Q: What does r2SCAN meta-GGA give for the (100) surface of Ba8ZrTi7O24 (I4mm)?
A: The electron affinity χ from a semilocal functional is 2.58 eV and the semi-local DFT ionization potential (IP) is 4.83 eV.

Task: estimate the r2SCAN meta-GGA result for the (01-15) surface of Zr2VRe3 (R-3m).
Answer: E_vac − E_F 4.1 eV

Task: estimate the r²SCAN+rVV10 result for Th2HfO6 (Immm).
Answer: cell volume per atom 13 Å^3/atom

Q: What does r²SCAN+rVV10 give for orthorhombic MnSn5O12 (#47)?
A: The modulus of elasticity in shear is 100 GPa and the modulus of elasticity in tension is 260 GPa.

Q: What does a hybrid's calculation of manganese's light (HSE06 ΔSCF on r²SCAN+U's structure, scaled to measurement) give for monoclinic Mg5Cd3Hf4O16 (#6)?
A: The luminescence energy of divalent manganese is 2.06 eV.

Task: estimate the r2SCAN meta-GGA result for lithium niobate-type MgGeO3.
Answer: calculated smallest direct band-gap energy E_g,dir 3.68 eV
Measurements on MgGeO3 (Pbca) find an optical gap of 5.68 eV (polycrystal, 295 K, diffuse reflectance).

Task: estimate the r2SCAN meta-GGA result for the (01-1) surface of Bi6RuO12 (P-1).
Answer: E_vac − E_F 4.5 eV

Q: What does r2SCAN meta-GGA give for triclinic Cs3CoFeWN4 (#1)?
A: The D_calc is 5.39 g/cm3 and the atomisation energy per atom is 4.18 eV per atom.

Task: estimate the HSE06 hybrid DFT result for rhombohedral CdGa2Se4 (#146).
Answer: calculated smallest direct band-gap energy E_g,dir 2.36 eV and calculated band gap in the presence of spin-orbit coupling 2.24 eV
When CdGa2Se4 (I-4) is measured, the band gap is 2.43 eV (single crystal, photoelectric measurements). When CdGa2Se4 (thiogallate, I-4) is measured, the smallest direct gap is 2.32 eV (300 K, allowed transition, optical).

Task: estimate the r²SCAN+rVV10 result for the (10-14) face of rhombohedral KScSeS (#160).
Answer: γ_surf 0.5 J/m²

Task: estimate the DFT (PBEsol) result for cubic LiSr4B3N6 (#229).
Answer: cell volume per atom 14 Å^3/atom
Experiment gives it a volume of 14.80 Å³/atom (diffraction).

Q: What does r2SCAN meta-GGA give for SrIr2P2 (P3221)?
A: The D_calc is 9.54 g/cm3, the E_hull (compound itself excluded from the hull) is -100 meV per atom and the atomisation energy per atom is 5.60 eV per atom.

Q: What does r2SCAN meta-GGA give for YPt5As (P4/mmm)?
A: The enthalpy of formation is -0.8 eV per atom.

Task: estimate the r2SCAN meta-GGA result for cubic Mg4Ru3Pt9 (#221).
Answer: cell volume per atom 15 Å^3/atom

Task: estimate the r2SCAN meta-GGA result for monoclinic KNaSrTaO4F (#14).
Answer: cell volume per atom 17 Å^3/atom

Task: estimate the rev-vdW-DF2 result for rhombohedral BaPb2As2 (#166).
Answer: enthalpy of formation -0.6 eV per atom